cubic ordered SrZr0.5Ti0.5O3 [Fm-3m]
functional: GGA-PBE
mean atomic volume: 13.3 A^3/atom

monoclinic ordered Si0.5Ge2.5Sb4 [Pm]
functional: GGA-PBE
mean atomic volume: 31.7 A^3/atom

tetragonal lutetium scandium aluminum oxide (Lu2ScAlO6) [I4/m], at 9 GPa
functional: r²SCAN
mean atomic volume: 10.5 A^3/atom

cubic ordered Zn0.25Cd0.75O [P-43m], +1.5% uniaxial strain along [001]
functional: r²SCAN
mean atomic volume: 15.2 A^3/atom

MoSSe [P63mc]
functional: MACE-MPA-0+D3(BJ) (machine-learned potential)
mean atomic volume: 18.8 A^3/atom

antiperovskite Ca3PbO
functional: r²SCAN+rVV10
mean atomic volume: 22.6 A^3/atom
experiment: volume 22.77 Å³/atom (diffraction)

rhombohedral lithium tantalum osmium oxide (Li2TaOsO6) [R3], +2.4% biaxial strain in the (0001) plane
functional: PET-OMat-S (machine-learned potential)
mean atomic volume: 10.9 A^3/atom

fluorite-type PtSn2
functional: AM05
mean atomic volume: 22.3 A^3/atom
experiment: volume 22.25 Å³/atom (diffraction)

CdI2-type SnSe2
functional: rev-vdW-DF2
mean atomic volume: 26.3 A^3/atom
experiment: volume 25.74 Å³/atom (diffraction)

monoclinic potassium gold fluoride (K2AuF4) [C2/m], started as C2/m
functional: SevenNet-0 (machine-learned potential)
mean atomic volume: 18.6 A^3/atom

Co2RuPtSi8 [Pmm2]
functional: r²SCAN
mean atomic volume: 13.9 A^3/atom

cubic Ni-Cu compound NiCu7 [Fm-3m], +2% biaxial strain in the (001) plane
functional: GFN1-xTB (tight binding)
mean atomic volume: 13.8 A^3/atom

tetragonal HfGeN2 [P4/mmm]
functional: MACE-MPA-0 (machine-learned potential)
mean atomic volume: 11.9 A^3/atom

orthorhombic ordered SnZr0.5Ti0.5O3 [Pmm2], +1.5% uniaxial strain along [010]
functional: GGA-PBEsol
mean atomic volume: 13.6 A^3/atom

CoPd2NiGe4 [Pm], at 3 GPa
functional: LDA
mean atomic volume: 13.8 A^3/atom

orthorhombic ordered Hf0.5Ti0.5Si [Pmc21], -2% uniaxial strain along [010]
functional: GGA-PBEsol
mean atomic volume: 15.6 A^3/atom

cubic Ni [Fm-3m], -1% biaxial strain in the (111) plane
functional: MACE-MPA-0 (machine-learned potential)
mean atomic volume: 10.8 A^3/atom
experiment: unstrained Ni (Fm-3m): volume 10.94 Å³/atom (diffraction)

orthorhombic vanadium niobium molybdenum oxide (V2NbMoO8) [Cmmm], +1.6% uniaxial strain along [001]
functional: GGA-PBEsol
mean atomic volume: 10.6 A^3/atom

trigonal Au-Ni-Pd-Sn compound AuNiPdSn [P3m1]
functional: PET-MAD-S 1.6 (machine-learned potential)
mean atomic volume: 18.2 A^3/atom

orthorhombic TiTaSiGe [Pmmm]
functional: GGA-PBEsol
mean atomic volume: 15.4 A^3/atom

C49 TiSi2 [Cmcm]
functional: GGA-PBE
mean atomic volume: 14.3 A^3/atom
experiment: TiSi2 (Fddd): volume 14.14 Å³/atom (diffraction)

low cristobalite (SiO2), -2% uniaxial strain along [110]
functional: non-SCC DFTB (tight binding)
mean atomic volume: 13.2 A^3/atom
experiment: unstrained SiO2 (P41212): volume 14.40 Å³/atom (338 K, diffraction)

monoclinic Be3ZnO3Se [Pm], -1.5% uniaxial strain along [100]
functional: GGA-PBE
mean atomic volume: 11.2 A^3/atom

tetragonal platinum germanide (PtGe2) [I4/mmm]
functional: GGA-PBEsol
mean atomic volume: 16.8 A^3/atom
experiment: PtGe2 (Pnnm): volume 17.39 Å³/atom (diffraction)

cubic AlP
functional: GGA-PBE
mean atomic volume: 20.9 A^3/atom

hexagonal-diamond Ge, started as lonsdaleite
functional: GFN1-xTB (tight binding)
mean atomic volume: 24.3 A^3/atom
experiment: Ge (Fd-3m): volume 22.64 Å³/atom (298 K, diffraction)

zinc-blende AlAs [F-43m], +4.5% uniaxial strain along [001]
functional: r²SCAN
mean atomic volume: 23.3 A^3/atom
experiment: unstrained AlAs (F-43m): volume 22.67 Å³/atom (diffraction)

trigonal Nb-W-Al compound NbWAl10 [P312]
functional: GGA-PBEsol
mean atomic volume: 15.6 A^3/atom

monoclinic AgSbO3 [C2/c]
functional: GGA-PBE
mean atomic volume: 17.5 A^3/atom
experiment: AgSbO3 (Fd-3m): volume 13.44 Å³/atom (298 K, diffraction)

orthorhombic GeSiCSn [Pmn21]
functional: GGA-PBEsol
mean atomic volume: 16.8 A^3/atom

wurtzite HgSe
functional: PET-MAD-S 1.6 (machine-learned potential)
mean atomic volume: 29.8 A^3/atom
experiment: HgSe (F-43m): volume 27.98 Å³/atom (diffraction)

trigonal PbGe2S3 [P-3m1]
functional: GGA-PBE
mean atomic volume: 22.3 A^3/atom